Simulation summary

1. magnesium orthosilicate (Mg2SiO4) (Cmc21), at 5 GPa: PBEsol static dielectric constant 14.0; vs experiment: Mg2SiO4 (forsterite, Pnma) at ambient pressure: static permittivity 6.2 (298 K)
2. Sr2ScO3Cl (P4/nmm), -1.5% uniaxial deformation along [110]: PBEsol static dielectric constant 29.9
3. ordered Ga0.25Sc0.25Al0.5N (Cm): r2SCAN static dielectric constant 32.2
4. Bi3SbS4Te2 (Cm): r2SCAN+D3(BJ) (remark: doubtful) static dielectric constant 65.1
5. ZrMo2O8 (Pmn21), -1% uniaxial strain along [001]: r2SCAN static dielectric constant 11.7
6. strontium carbonate (SrCO3) (Ama2): PBEsol static dielectric constant 8.1; vs experiment: SrCO3 (strontianite, Pnma): static permittivity 8.85 (at 1 MHz)
7. MgZn3Se4 (P-43m), on the lattice of MgZn3S4: r2SCAN+D4 static dielectric constant 7.5
8. BaCaMgTe3 (Cmcm): r2SCAN static dielectric constant 12.3
9. ordered In0.2Ga0.4Al0.4P (Imm2): PBEsol static dielectric constant 12.1
10. Cs2SeF2Cl4 (I4/mmm), +2.25% uniaxial deformation along [110]: r2SCAN static dielectric constant 7.2
11. ordered Cd0.25Zn0.75Te0.75Se0.25 (Pmm2): PBEsol (remark: doubtful) static dielectric constant 11.9
12. Ba2LaNbO6 (C2/m): r2SCAN+D3(BJ) static dielectric constant 44.4; vs experiment: static permittivity 45 (Hakki-Coleman resonator)
13. Fr2AgAuS2 (C2/m): r2SCAN+D3(BJ) static dielectric constant 7.3
14. MgTiRhGa (F-43m): PBEsol static dielectric constant 39.7
15. ordered Na0.5Li0.5MgI3 (Cm): r2SCAN static dielectric constant 7.4
16. MgCdAl4O8 (F-43m): r2SCAN static dielectric constant 8.6